Simulation summary

Calculations on a (110) slab of tetragonal ordered Ta$_{2}$W$_{0.5}$Mo$_{0.5}$ (P4/mmm, no. 123) (4.5 Å thick film) with DFT (LDA) yield a work function of 4.82 eV.
With hybrid DFT (HSE06), we obtain for a neutral phosphorus antisite on the aluminum site ($\mathrm{P_{Al}}$) (site 5 of 6) in rhombohedral Al$_{6}$GaPAs$_{6}$ (R3m, no. 160) (supercell size: 42 atoms, reference: pure elements) (remark: doubtful: it includes the strain energy of another functional's geometry) a defect formation energy of 3.31 eV.
Calculations on a (110)-oriented film of CoRh (around 9 Å thick, {100} surface in the parent cubic setting) with hybrid DFT (HSE06) yield an electronic density of states near the Fermi level (within about 0.2 eV) of 0.441 states/eV per atom, a near-E$_{F}$ spin polarization of -45.97 % and a highest spin moment of any atom of 2.434 μ_B.
Experimentally, Co4N (Pm-3m) has an ordered moment of 1.43 μB (film, for Co, 300 K, XMCD). Calculations on antiperovskite Co$_{4}$N with rMS-RPBEl yield an electronic density of states near the Fermi level (within about 0.4 eV) of 0.901 states/eV per atom, a near-E$_{F}$ spin polarization of -72.81 % and a highest spin moment of any atom of 2.047 μ_B.
Calculations on monoclinic Cu$_{2}$NaKRb$_{2}$As$_{2}$ (Pm, no. 6) with DD-r²SCANH yield a calculated E$_{gap}$ of 1.89 eV.
With DFT (r2SCAN), we obtain for a silver-on-nickel substitution ($\mathrm{Ag_{Ni}}$) (6-fold site) in monoclinic Cu$_{2}$Ni$_{7}$La$_{3}$ (C2/m, no. 12) (1 out of 21) a lattice constant a of 8.819 Å, a unit-cell edge length b of 5.092 Å, a lattice parameter c of 8.838 Å, an average nearest-neighbor distance at the 6-coordinate dopant site of 2.663 Å and a ΔV/V (per-atom volumes) of 1.784 %.
With CAM-B3LYP, we obtain for a neutral vacant scandium site ($\mathrm{Va_{Sc}}$) (site 3 of 3) in tetragonal InSc$_{6}$YN$_{8}$ (P4/mmm, no. 123) (32-atom supercell) (remark: doubtful: the moment doesn't fit the electron count, so bands are partly filled on this k-mesh) a calculated largest spacing between adjacent energy levels near the Fermi level of 1.554 eV, a calculated E$_{LUMO}$ − E$_{HOMO}$ of 0.000 eV, a net spin magnetisation per cell of 1.25 μ_B and a highest spin moment of any atom of 0.190 μ_B.
Calculations on cubic Pt$_{3}$NiRh$_{4}$Ge$_{4}$ (P$\bar{4}$3m, no. 215) with optB86b-vdW yield an electronic density of states near the Fermi level (within about 0.4 eV) of 0.421 states/eV per atom and an energy relative to the composition-weighted average of RhPtGe and RhNiGe in their F$\bar{4}$3m forms of 7.495 meV/atom.
Calculations on a manganese-on-rhodium substitution ($\mathrm{Mn_{Rh}}$) in rhombohedral Bi$_{2}$Rh$_{3}$S$_{2}$ (R$\bar{3}$m, no. 166) (1 out of 12) with HSEsol yield a highest spin moment of any atom of 3.968 μ_B.
Calculations on a (010) slab of orthorhombic WLa$_{2}$N$_{4}$ (Fddd, no. 70) (8.0 Å thick film) with MACE-MPA-0+D3(BJ) (machine-learned potential) yield a surface energy σ of 1.45 J/m^2.
With MS-PBEl, we obtain for a neutral ruthenium antisite on the phosphorus site ($\mathrm{Ru_{P}}$) (9-fold site) in hexagonal Ru$_{6}$YP$_{4}$ (P$\bar{6}$m2, no. 187) (33-atom supercell) (remark: doubtful: the average over energy may be far from the value at the Fermi level itself, and can even change the other way) an electronic density of states near the Fermi level (within about 0.4 eV) of 0.394 states/eV per atom.
Calculations on a (100) slab of tetragonal RhIr$_{2}$Fe (I$\bar{4}$m2, no. 119) (7.5 Å thick film) with optB88-vdW yield an electronic density of states near the Fermi level (within about 0.2 eV) of 1.248 states/eV per atom, a near-E$_{F}$ spin polarization of 0.58 % and a highest spin moment of any atom of 3.055 μ_B.
With r²SCAN+D3(BJ), we obtain for hexagonal ordered GaSe$_{0.75}$S$_{0.25}$ (P$\bar{6}$m2, no. 187) a formation enthalpy of -0.71 eV atom⁻¹.
Calculations on a neutral manganese antisite on the nickel site ($\mathrm{Mn_{Ni}}$) in tetragonal NiMn$_{2}$Ge (P4/mmm, no. 123) (supercell size: 32 atoms, reference: pure elements) with PET-OMat-S (machine-learned potential) yield a defect formation energy of 0.20 eV.
Calculations on an antimony-on-zirconium substitution ($\mathrm{Sb_{Zr}}$) in hexagonal ZrS$_{2}$ (P6$_{3}$mc, no. 186) (1 out of 8) with TASK (remark: doubtful: the moment doesn't fit the electron count, so bands are partly filled on this k-mesh) yield a net spin magnetisation per cell of 0.558 μ_B and a highest spin moment of any atom of 0.102 μ_B.
With DFT (r2SCAN), we obtain for a sodium-on-niobium substitution ($\mathrm{Na_{Nb}}$) in A15 SnNb$_{3}$ (Pm$\bar{3}$n, no. 223) (1 out of 24) an electronic density of states near the Fermi level (within about 0.4 eV) of 0.934 states/eV per atom.
With r²SCAN+rVV10, we obtain for a ruthenium-on-titanium substitution ($\mathrm{Ru_{Ti}}$) in monoclinic TiS$_{3}$ (P2$_{1}$/m, no. 11) (1 out of 8) a substitutional energy of 4.23 eV.
With HISS, we obtain for a (11$\bar{2}$0) slab of trigonal IrLiCs$_{2}$Br$_{6}$ (P$\bar{3}$m1, no. 164) (7.4 Å thick film) a calculated E$_{gap}$ of 4.09 eV.
With DFT (r2SCAN), we obtain for a neutral oxygen self-interstitial ($\mathrm{O_{i}}$) in cubic FeSrO$_{3}$ (35-atom supercell) a largest host-atom relaxation distance of 0.673 Å.
Calculations on a (110)-oriented film of Al$_{4}$CoIr$_{5}$ (roughly 8 Å in thickness, outermost Co sites occupied by Rh) with HISS yield a magnetization M of 0.25 μ_B/atom.
Calculations on a sheet of SiSTe (P21/c) (1 layer) with HSE06+D3 yield a calculated minimum vertical band gap of 3.039 eV.
Calculations on a (11$\bar{2}$0) slab of hexagonal AuEuAs (P6$_{3}$/mmc, no. 194) (6.6 Å thick film) with SevenNet-l3i5 (machine-learned potential) yield a surface energy σ of 0.61 J/m^2.
With BEEF-vdW, we obtain for a neutral Si vacancy in a sheet of Ti2SiAsTe2 (24-atom cell) a work function of 4.81 eV.
With hybrid DFT (HSE06), we obtain for orthorhombic Co$_{2}$MoTi$_{3}$Si$_{3}$ (Amm2, no. 38) an electronic density of states near the Fermi level (within about 0.2 eV) of 0.369 states/eV per atom.